Computed values

Experimentally, unstrained CdGeP2 (I-42d) has a volume of 22.15 Å³/atom (diffraction). Within DFT-LDA, CdGeP2 (R3m) (+3% biaxial strain in the (0001) plane) is found to have a cell volume per atom of 23.1 Å³/atom.

In the lab, SiC (F-43m) shows a volume of 10.35 Å³/atom (diffraction). Within RPBE, β-silicon carbide is found to have a cell volume per atom of 10.7 Å³/atom.

Within RPBE, TiSiC₂ (P3m1, #156) (+1.2% biaxial strain in the (0001) plane) is found to have a cell volume per atom of 12.2 Å³/atom.

Within DFT (PBE), MoIrSi (F-43m) is found to have a cell volume per atom of 16.7 Å³/atom.

Within DFT (PBEsol), Ag₃Zn₃Sn₂ (Pm, #6) (+0.5% biaxial strain in the (010) plane) is found to have a cell volume per atom of 18.4 Å³/atom.

Within DFT (PBE), ordered ZnS₀.₅Se₀.₂₅Te₀.₂₅ (P3m1, #156) (P3m1 order with 40% unlike pairs) is found to have a cell volume per atom of 23.3 Å³/atom.

Within DFT (PBEsol), CsLuC₂O₆ (C2/c, #15) is found to have a cell volume per atom of 15.1 Å³/atom.

Cs₄TiSnI₁₂ (R-3m, #166) was studied in DFT (PBE), where its cell volume per atom equals 47.3 Å³/atom.

Within DFT (PBEsol), pyrite-type zinc diselenide is found to have a cell volume per atom of 20.3 Å³/atom.

Within PET-OMat-S (machine-learned potential), Ir2Pd (I4/mmm) is found to have a cell volume per atom of 14.8 Å³/atom.

TaNbO₅ (P2/m, #10) (-1.5% uniaxial strain along [010]) was studied in SevenNet-l3i5 (machine-learned potential), where its cell volume per atom equals 17.7 Å³/atom.

ZrWGe₄ (P2, #3) was studied in PET-MAD-S 1.6 (machine-learned potential), where its cell volume per atom equals 16.4 Å³/atom.

Cu2SSe (P3m1) was studied in DFT (PBEsol), where its cell volume per atom equals 17.9 Å³/atom.

Within DFT (PBEsol), ordered BeSe₀.₇₅S₀.₂₅ (P-43m, #215) is found to have a cell volume per atom of 16.2 Å³/atom.

Within PET-OMAD-S (machine-learned potential), Cu₂ZnZrS₄ (I-42m, #121) is found to have a cell volume per atom of 19.3 Å³/atom.

LaCo₂Ge₂ (I4/mmm, #139) was studied in DFT (PBE), where its cell volume per atom equals 17.3 Å³/atom.

NiAuAg₆In₄ (Cm, #8) was studied in DFT (r2SCAN), where its cell volume per atom equals 18.3 Å³/atom.

Within DFT (PBEsol), HfZrTa3NbC6 (Cm) (+1.5% uniaxial strain along [001]) is found to have a cell volume per atom of 11.5 Å³/atom.

CdZn5O6 (Cm) was studied in DFT (PBE), where its cell volume per atom equals 13.0 Å³/atom.

Within DFT (r2SCAN), ordered ScTa₀.₅Nb₀.₅O₄ (P1, #1) is found to have a cell volume per atom of 11.8 Å³/atom.

Within PET-OMat-S (machine-learned potential), Hf₂ZrNbO₈ (Pmm2, #25) (+1% biaxial strain in the (001) plane) is found to have a cell volume per atom of 11.4 Å³/atom.

As measured, Li2CO3 (C2/c) has a volume of 9.88 Å³/atom (diffraction). Li₂CO₃ (lithium carbonate) (C2/m, #12) was studied in PET-OMat-S (machine-learned potential), where its cell volume per atom equals 9.5 Å³/atom.

NaAuRe₂O₈ (I-4, #82) was studied in SevenNet-l3i5 (machine-learned potential), where its cell volume per atom equals 15.0 Å³/atom.

LiCu₃O₂ (R-3m, #166) was studied in SevenNet-l3i5 (machine-learned potential), where its cell volume per atom equals 13.0 Å³/atom.

Within MACE-MPA-0 (machine-learned potential), KScSn₂O₆ (Amm2, #38) is found to have a cell volume per atom of 13.9 Å³/atom.

CuAu-ordered In₀.₅Ga₀.₅Sb was studied in PET-MAD-S 1.6 (machine-learned potential), where its cell volume per atom equals 31.9 Å³/atom.

Within Stillinger-Weber (force field), ordered Hg₀.₅Zn₀.₅S₀.₅Se₀.₅ (R3m, #160) (+1.5% biaxial strain in the (0001) plane) is found to have a cell volume per atom of 24.4 Å³/atom.

Within Stillinger-Weber (force field), ordered HgS₀.₇₅Te₀.₂₅ (I-42m, #121) (I-42m order) is found to have a cell volume per atom of 27.0 Å³/atom.

Within DFT (PBEsol), Cd4HgS5 (P3m1) (-1.6% uniaxial strain along [0001]) is found to have a cell volume per atom of 24.8 Å³/atom.

Within DFT (PBEsol), ordered In₀.₇₅Ga₀.₂₅N (Pm, #6) is found to have a cell volume per atom of 14.4 Å³/atom.

gamma-titanium aluminide (P4/mmm, #123) was studied in DFT-LDA, where its cell volume per atom equals 15.2 Å³/atom.

Measurements on unstrained CuInS2 (I-42d) find a volume of 21.04 Å³/atom (diffraction). CuAu-ordered copper indium sulfide (-1% uniaxial strain along [100]) was studied in DFT (PBE), where its cell volume per atom equals 21.9 Å³/atom.